Calculated properties

PBEsol+D3(BJ) predicts that Ga3In9Se6TeS5 (P31m) (biaxial ε_∥ = -2%, (0001) plane) has a hole conductivity effective mass (directional harmonic mean) of 0.262 m_e.
GGA-PBEsol gives ordered Mg0.5Zn0.5Se (R3m) a bulk modulus K of 55 GPa.
GFN1-xTB (tight binding) predicts that cubic BP (under uniaxial strain of +1.5% in the [111] direction) has a strain energy of 2.960 meV per atom and a uniaxial stress (+ tensile, − compressive) of 5.246 GPa.
GLLB-SC predicts that yttrium scandium gallium nitride (YScGa4N6) (Cm) (biaxial ε_∥ = +2.4%, (001) plane) has a computed E_g^dir of 3.707 eV.
DFT-LDA predicts that cadmium scandium gallium carbide (CdScGaC2) (P-4m2) (in the MgScGaC2 lattice) has a computed electronic band gap of 0.21 eV.
GGA-PBE predicts that the Li-Pb-Al compound Li6Pb5Al (P3m1) has a DOS within ~0.4 eV of E_F of 0.329 states/eV per atom.
r²SCAN gives periclase (MgO) (under uniaxial strain of +2% in the [111] direction) a computed electronic band gap of 5.34 eV. Experimentally, unstrained MgO (Fm-3m) has a band gap of 7.8 eV (direct).
PET-MAD-S 1.6 (machine-learned potential) predicts that ordered Ga0.375Al0.625N (P3m1) (25% unlike-species pairs, P3m1 ordering) has a formation energy per atom of -1.28 eV per atom.
HSE gives H-LaBO3 (uniaxial [001] strain of +2%, laterally clamped) a computed electronic band gap of 6.16 eV.
RPBE predicts that GeSSe (Imma) (remark: doubtful: it includes the strain energy of another functional's geometry) has a formation energy per atom of -0.06 eV per atom.
PBE+D3(BJ) predicts that Sn3V2S8Se2 (P3m1) (biaxial ε_∥ = +3%, (0001) plane) has an a of 3.664 Å, a c-axis length of 27.48 Å, a ρ of 4.535 g/cc, an avg. NN distance r_NN of 2.541 Å, a shortest Sn–X distance (X in the first shell) of 2.579 Å and a largest Sn–ligand distance in the first coordination shell of 2.682 Å.
SevenNet-l3i5+D3(BJ) (machine-learned potential) gives ZrBr4 (P2/c) a formation energy per atom of -1.61 eV per atom. Experiment gives ZrBr4 (Pa-3) a formation enthalpy of -803 kJ/mol, or -1.66 eV/atom (298 K).
PW91 gives the Ta-Os-Fe-Ir compound Ta4OsFe2Ir (R-3m) (under uniaxial strain of -3.6% in the [0001] direction) a DOS within ~0.2 eV of E_F of 0.797 states/eV per atom, a degree of spin polarisation around E_F of 25.60 % and a highest spin magnetic moment among all atomic sites of 1.813 μB.
rev-vdW-DF2 gives 2H-MoTe2 (P63/mmc) (at 0.5 GPa) (remark: without LO-TO splitting) a top zone-centre optical mode of 286 cm-1. Measurements on MoTe2 (P63/mmc) at ambient pressure find a highest zone-centre phonon of 290 cm⁻¹ (micro-Raman).
RPBE gives lithium scandium oxide (LiScO2) (P4_12_12) a computed E_g^dir of 4.362 eV.
GGA-PBEsol predicts that cotunnite (PbCl2) (ε_biax = +2.25% in the (010) plane, all other strains zero) (remark: doubtful) has a hole conductivity effective mass (directional harmonic mean) of 5.982 m_e.